Computed values

compound; symmetry; system; theory; remark; top optical phonon [cm⁻¹]; observed
CdI2-type HfS2; -; uniaxially strained by +3.6% along [1-100]; r²SCAN+D3(BJ); without LO-TO splitting; 331; unstrained HfS2 (1T, P-3m1): highest zone-centre phonon = 337.4 cm⁻¹ (single crystal, 300 K, Raman scattering)
monoclinic Mo2TiS5Se; Cm, no. 8; fixed Hf2TiS5Se cell; rVV10; without LO-TO splitting; 396; -
rhombohedral CdAl4As4Se; R3m, no. 160; -; r2SCAN; without LO-TO splitting; 392; -
Sc2AsBi; P63/mmc; at 1.5 GPa; HSE06; without LO-TO splitting; 267; -
hexagonal CsIrTe2; P6_3/mmc, no. 194; -; PBEsol; without LO-TO splitting; 177; -
orthorhombic CaYAg2Ga4; Amm2, no. 38; -; PET-OMat-S (machine-learned potential); without LO-TO splitting; 204; -
half-Heusler HfPtGe; -; at p = 5 GPa; r2SCAN; without LO-TO splitting; 192; -
orthorhombic Sc2AlSi2; Immm, no. 71; -; PBEsol; without LO-TO splitting; 433; -